crystal, symmetry, case, measured, functional, volume [Å³ per atom]
SnReS2Se2, P3m1, -, -, r²SCAN+D3(BJ), 21.5
TiV2NbO8, C2/m, +2.4% biaxial strain in the (010) plane, -, MACE-MPA-0 (machine-learned potential), 11.5
TaVH, Cm, -3% biaxial strain in the (001) plane, -, DFT (PBEsol), 10.8
SrCu2O3, Cmmm, -, -, r2SCAN meta-GGA, 13.3
Si5GeN8, Pm, -, -, SevenNet-l3i5 (machine-learned potential), 10.9
Nb2O5, Pmmn, -, Nb2O5 (C2/c): volume = 11.91 Å³/atom (diffraction), DFT (PBEsol), 13.9
K3SbTe4, I-43m, -, -, MACE-MPA-0 (machine-learned potential), 41.7
KPb2PCl2, P-6m2, -, -, PET-MAD-S 1.6 (machine-learned potential), 29.0
SrZrO3, Pnma, -3% uniaxial strain along [010], unstrained SrZrO3 (Pnma): volume = 13.79 Å³/atom (diffraction), DFT (PBEsol), 13.5
Ca2GaTaN4, P4mm, -, -, MACE-MPA-0+D3(BJ) (machine-learned potential), 13.8
hexagonal GeSb4Te7, P-3m1, -, -, DFT-LDA, 29.5
ordered Cd0.5Hg0.5Te, P3m1, -, -, RPBE, 38.4
ordered Mg0.5Zn0.5Se, P63mc, -, -, PET-OMat-S+D3(BJ) (machine-learned potential), 24.3
Ga2AlAs3, C222, -, -, DFT (PBE), 23.7
ordered In0.75Ga0.25P, P-43m, -3% biaxial strain in the (001) plane, -, PET-OMat-S (machine-learned potential), 24.2
KBiS2, Cmmm, P2/m order with 67% unlike pairs, "KBiS2 (R-3m): volume = 27.18 Å³/atom (293 K, diffraction)", r2SCAN meta-GGA, 25.7
SnSi2O6, C222, -, -, rigid-ion Morse (force field), 16.8
HgTl2Te4, I-4, -, -, r2SCAN meta-GGA, 37.1
Ti2CSi, R-3m, -, -, PET-MAD-S 1.6 (machine-learned potential), 13.0
Li2PNbS6, R3, -, -, PET-MAD-S 1.6+D3(BJ) (machine-learned potential), 20.8
Si2GeSn, P-4m2, -, -, GFN1-xTB (tight binding), 24.9
FeNiO2, C2/m, -, -, DFT (PBEsol), 9.1
MoReTe4, P-6m2, -, -, rev-vdW-DF2, 25.5
ordered Ga0.5Al0.5Ru, Fm-3m, -, -, PET-OMat-S (machine-learned potential), 13.7